Simulation summary

Compound & Space group & Theory & Calculated band gap [eV] & measured \\
\hline
Ti$_2$NbZn & I4/mmm & r2SCAN & 0.00 & - \\
β-MnS & - & r2SCAN & 2.08 & - \\
ThBi & Pm$\bar{3}$m & r2SCAN & 0.00 & - \\
AgHg2AlTe4 & I-4 & HSE06 & 0.92 & - \\
NbTe$_4$Br & C2/c & G0W0 with spin-orbit coupling & 0.63 & - \\
Li$_6$O(AsO$_4$)Br & F$\bar{4}$3m & HSE06 & 5.64 & - \\
C$_6$H$_4$BO$_2$Br & C2/c & r2SCAN & 4.07 & - \\
TiTaC$_2$ & R$\bar{3}$m & r2SCAN & 0.00 & - \\
BaSbO$_2$Cl & Cmcm & r2SCAN & 3.33 & - \\
Sr$_2$Ga$_2$O$_5$ & Pbca & HSE06 & 4.82 & - \\
GeV$_4$Te$_4$S$_4$ & F$\bar{4}$3m & HSE06 & 0.27 & - \\
ZrMn$_6$Ge$_6$ & P6/mmm & r2SCAN & 0.00 & - \\
MnGe$_2$Se$_4$ & R$\bar{3}$m & r²SCAN+rVV10 & 0.00 & - \\
β-NaGaO$_2$ & - & HSE06 & 4.66 & - \\
CaC2-III & C2/m & HSE06 & 3.54 & - \\
GaAl(PO$_4$)$_2$ & P3$_1$21 & HSE06 & 7.10 & - \\
C$_3$H$_6$ON$_2$ & I4$_1$/a & r²SCAN+rVV10 & 5.46 & - \\
AgSbS & Pnma & HSE06 & 0.76 & - \\
BaLaMgRuO$_6$ & I$\bar{4}$ & r²SCAN+rVV10 & 1.16 & - \\
MgCd$_2$Te$_3$ & Cc & GW (G0W0 from HSE06) & 2.66 & - \\
Ba3As2P & P-62m & HSE06 & 0.99 & - \\
NaCdAs & F$\bar{4}$3m & HSE06 & 0.21 & - \\
Ba$_3$GaO$_5$ & I4/mcm & r2SCAN & 0.00 & - \\
HgZnSeS & R3m & HSE06 & 1.23 & - \\
24R-SiC & - & HSE06 & 2.60 & band gap 2.73 eV (24R, indirect, exciton energy gap, free-exciton binding energy not added, low temperature, optical absorption and luminescence) \\
TiV$_2$O$_7$ & Pa$\bar{3}$ & r²SCANh & 3.23 & - \\
bixbyite In$_2$O$_3$ & Ia$\bar{3}$ & an optimally tuned hybrid with spin-orbit coupling & 3.06 & band gap 2.9 eV (cubic bixbyite) \\
MgCd$_2$ZnTe$_4$ & I$\bar{4}$ & HSE06+D3 & 2.28 & - \\
AuScO$_2$ & P6$_3$/mmc & HSE06 & 3.01 & - \\
Sc$_2$GeTe$_4$ & R$\bar{3}$m & HSE06 & 1.23 & - \\
LiSnSe$_2$ & Cm & HSE06 & 2.07 & - \\
ZrTi2O6 & P1 & r²SCAN+U & 3.30 & - \\